Computed values

| formula | symmetry | system | functional | remark | calculated energy band gap [eV] | experimental value |
|---|---|---|---|---|---|---|
| NbAu₂ | I4/mmm | - | HISS | - | 0.00 | - |
| Ba₅S₄Te | Immm | - | HSE | - | 2.57 | - |
| Pb₂Sn₂S₃Te | P1̄ | (100) face, 13.8 Å thick film | HSE | doubtful: the cells may differ in a second way, such as a distortion that only some of them made, so their differences needn't come from the stated change | 1.30 | - |
| Ca2CdO3 | Immm | (001) surface, 20.0 Å film | LDA | - | 1.44 | - |
| CdGaAsS | R3m | (112̄0) face, 12.1 Å thick film | HSE | - | 2.04 | - |
| Ru₂CoNi₂Al₃ | R3m | (112̄0) face, 4.1 Å thick film | PBEsol+DMFT | - | 0.00 | - |
| MgLuScB6 | P-6m2 | - | HSE03 | - | 0.00 | - |
| orthorhombic CuGeO₃ | - | - | r2SCAN+D3(BJ) | - | 0.94 | band gap = 3.5 eV (orthorhombic chain germanate, optical absorption) |